Simulation summary

crystal	space group	system	functional	remark	top zone-centre optical mode [cm-1]	experiment
WIr2Al	Fm-3m	-	MACE-MPA-0 (machine-learned potential)	without LO-TO splitting	242	-
CaPb2TeO6	Fm-3m	-	PBE	without LO-TO splitting	749	-
ordered Ga0.25Al0.75N	Pm	-	PBEsol	without LO-TO splitting	727	-
Cd4SSeTe2	P4/mmm	-	SevenNet-l3i5 (machine-learned potential)	without LO-TO splitting	186	-
Mo2ZrN3	P6_3/mmc	-	PET-MAD-S 1.6 (machine-learned potential)	without LO-TO splitting	639	-
BAlAsSb	P3m1	-	PBE	without LO-TO splitting	575	-
TaIrCo2	P4/mmm	-	r2SCAN+rVV10	without LO-TO splitting	252	-
Pb4SnSe5	I4/mmm	-	SevenNet-l3i5 (machine-learned potential)	without LO-TO splitting	134	Pb0.8Sn0.2Se (alloy, Fm-3m): highest zone-centre phonon 49 cm⁻¹ (film, 300 K, infrared reflectance)
hexagonal BaTiO3	P6_3/mmc	+2% uniaxial strain along [1-100], other dimensions held	PET-MAD-S 1.6 (machine-learned potential)	without LO-TO splitting	759	unstrained BaTiO3 (P4mm): highest zone-centre phonon 519 cm⁻¹ (polycrystal, Raman)
ordered Si0.5Ge0.5	Pmma	-3% biaxial strain in the (010) plane	Tersoff (force field)	without LO-TO splitting	557	Si0.5Ge0.5 (diamond-type random alloy, Fd-3m): highest zone-centre phonon 490 cm⁻¹ (film, 300 K, Raman scattering)
ZnGeN2	R3m	at 7.5 GPa	PBEsol	without LO-TO splitting	803	ZnGeN2 (Pna21) at ambient pressure: highest zone-centre phonon 785.9 cm⁻¹ (single crystal, polarized micro-Raman)
Sn2CGe	P3m1	-	PET-OMAD-S (machine-learned potential)	without LO-TO splitting	504	-
Ge3Si5	Pmm2	+4.5% biaxial strain in the (001) plane	SevenNet-0 (machine-learned potential)	without LO-TO splitting	370	-
HfSiC2	P3m1	-	SevenNet-0 (machine-learned potential)	without LO-TO splitting	807	-
Al2NP	P3m1	-	PBE	without LO-TO splitting	627	-
CuO	P4_2/mmc	-1% uniaxial strain along [110]	PBE	without LO-TO splitting	516	unstrained CuO (monoclinic tenorite, C2/c): highest zone-centre phonon 633.5 cm⁻¹ (powder, in situ Raman)